Simulation summary

InGa<sub>2</sub>Al<sub>3</sub>As<sub>6</sub> in Pm, No. 6, Pb<sub>Ga</sub> center (site 1 of 2), on 1 of 4 sublattice sites
functional: DFT-PBEsol
unit cell dimension a: 7.136 Å
b-axis lattice constant: 4.104 Å
c: 10.06 Å
average bond length at the dopant site (4 nearest neighbors): 2.743 Å
volumetric strain based on volume per atom: 3.311 %

cubic VC, Ti<sub>V</sub> center, dopant: Ti, 12.5%
functional: DFT (LDA)
unit cell dimension a: 4.108 Å
average bond length at the dopant site (6 nearest neighbors): 2.079 Å
volumetric strain based on volume per atom: 1.496 %

Cu3Au-type TiZn<sub>3</sub>, Zr<sub>Ti</sub> center, dopant: Zr, 25%
functional: DFT-PBEsol
unit cell dimension a: 3.896 Å
average bond length at the dopant site (12 nearest neighbors): 2.795 Å
volumetric strain based on volume per atom: 3.144 %

β-Nb2N in P-31m
functional: DFT-PBEsol
unit cell dimension a: 5.253 Å
c: 4.942 Å
density: 8.428 g/cm³
average nearest-neighbor distance: 2.142 Å
mean interatomic distance between nitrogen and its 6 nearest neighbouring atoms: 2.144 Å
experimental value: a = 5.267, c = 4.987 Å; Nb2N (hexagonal close-packed, P63/mmc): density 8.08 g/cm³ (pycnometry)

InGa3Se3S in P3m1, Sn substituting for In, 1 in 4
functional: PBE+D3(BJ)
unit cell dimension a: 3.798 Å
c: 15.86 Å
average bond length at the dopant site (4 nearest neighbors): 2.641 Å
volumetric strain based on volume per atom: -0.290 %

YSc<sub>2</sub>In<sub>2</sub>N<sub>5</sub> in R-3m, No. 166, Al<sub>In</sub> center, on 1 of 6 sublattice sites
functional: DFT-PBE
unit cell dimension a: 3.306 Å
c: 39.51 Å
average bond length at the dopant site (6 nearest neighbors): 2.196 Å
volumetric strain based on volume per atom: -2.303 %

Al<sub>2</sub>InGa<sub>3</sub>Sb<sub>6</sub> in P31m, No. 157
functional: DFT-PBEsol
unit cell dimension a: 7.570 Å
c: 7.190 Å

HfSiC<sub>2</sub> in Cm, No. 8, Nb<sub>Hf</sub> center (site 1 of 2), (11-20) biaxial strain ε<sub>∥</sub> = -1.5% (ordered-cell indexing), 1 of 8 sublattice sites
functional: DFT-PBE
unit cell dimension a: 5.685 Å
b-axis lattice constant: 3.350 Å
c: 10.87 Å
average bond length at the dopant site (4 nearest neighbors): 2.048 Å
volumetric strain based on volume per atom: -0.600 %

MnFe<sub>2</sub>Co in P4mm, No. 99
functional: DFT-PBEsol
unit cell dimension a: 2.784 Å
c: 5.609 Å
density: 8.616 g/cm³
average nearest-neighbor distance: 2.407 Å
closest atom–atom distance: 2.400 Å

Ga<sub>4</sub>C<sub>3</sub> in R-3m, No. 166
functional: DFT-PBEsol
unit cell dimension a: 3.409 Å
c: 26.35 Å

Ba<sub>2</sub>ZrSnO<sub>6</sub> in P4/mmm, No. 123, N<sub>O</sub> center (next to 1 Sn and 1 Zr), on 1 of 24 sublattice sites
functional: DFT-PBEsol
unit cell dimension a: 5.872 Å
c: 4.167 Å
average bond length at the dopant site (2 nearest neighbors): 2.113 Å
volumetric strain based on volume per atom: 0.556 %

HfC in P6<sub>3</sub>mc, No. 186, Sb<sub>Hf</sub> center (5-fold site), on 1 of 16 sublattice sites
functional: DFT-PBEsol
unit cell dimension a: 3.614 Å
c: 10.88 Å
average bond length at the dopant site (5 nearest neighbors): 2.406 Å
volumetric strain based on volume per atom: 8.996 %

Hf<sub>2</sub>Au, (001) slab, around 12 Å in thickness
functional: DFT-PBEsol
unit cell dimension a: 3.205 Å
average nearest-neighbor distance: 2.916 Å
separation of the outermost nuclei along the surface normal: 9.376 Å

RuHfSr2O6 in #12, N-for-O substitution (5-fold site), dopant: N, 16.7%
functional: DFT-r2SCAN
unit cell dimension a: 9.884 Å
b-axis lattice constant: 5.659 Å
c: 5.690 Å
average bond length at the dopant site (2 nearest neighbors): 2.015 Å
volumetric strain based on volume per atom: 1.367 %

GaAlNP in Pmm2, No. 25
functional: DFT-PBE
unit cell dimension a: 3.512 Å
b-axis lattice constant: 3.572 Å
c: 4.948 Å

CuInSeS in Cc
functional: DFT-r2SCAN
unit cell dimension a: 8.004 Å
b-axis lattice constant: 8.007 Å
c: 6.960 Å
density: 5.265 g/cm³
average nearest-neighbor distance: 2.380 Å
angle between the a and c axes of the conventional cell: 125.1 °